Simulation summary

With r2SCAN, we obtain for Hf2VGe2 (P4/mbm) an atomic volume of 17.2 Å^3/atom.

Calculations on La2Cu2Au3 (#12) (at 3 GPa) with PET-OMAD-S (machine-learned potential) yield an atomic volume of 19.6 Å^3/atom.

In experiments on C2H6Cd (P21/c) at ambient pressure, the volume is 11.16 Å³/atom (150 K, diffraction). Calculations on C2H6Cd (#14) (at 6 GPa) with HSE06+D3(BJ) yield an atomic volume of 7.7 Å^3/atom.

Calculations on Na4BaAs2 (#166) (+2% biaxial strain in the (10-10) plane) with PBEsol yield an atomic volume of 27.4 Å^3/atom.